First-principles data

## Pb2TiHfO6 (Amm2), at 1.5 GPa
MACE-MPA-0+D3(BJ) (machine-learned potential) results
average volume per atom: 13.4 Å3/atom

## CuInSe2 (P-4m2)
r2SCAN results
average volume per atom: 24.6 Å3/atom
observed: CuInSe2 (I-42d): volume = 24.29 Å³/atom (diffraction)

## trigonal ZrSiC2 (P3m1, #156)
PET-MAD-S 1.6 (machine-learned potential) results
bulk modulus K: 163 GPa

## monoclinic Ni3Au3Sn2 (Pm, #6), +1% (001) biaxial strain
PBEsol results
average volume per atom: 15.5 Å3/atom

## monoclinic BST50 (Cm, #8), -0.8% (010) biaxial strain
rigid-ion Morse (force field) results
remark: doubtful
average volume per atom: 12.3 Å3/atom

## ZrTiSe4, 2D form, in-plane ε_xx = ε_yy = -1%
GFN1-xTB (tight binding) results
E_strained − E_unstrained: 1.042 meV atom⁻¹
average in-plane stress (tensile positive): -0.457 N/m

## tetragonal In2SbAs (I-42d, #122)
PET-MAD-S 1.6 (machine-learned potential) results
average volume per atom: 31.5 Å3/atom

## cubic copper sulfate (F-43m, #216), under an applied pressure of 1.5 GPa
PBEsol results
calculated bandgap: 0.00 eV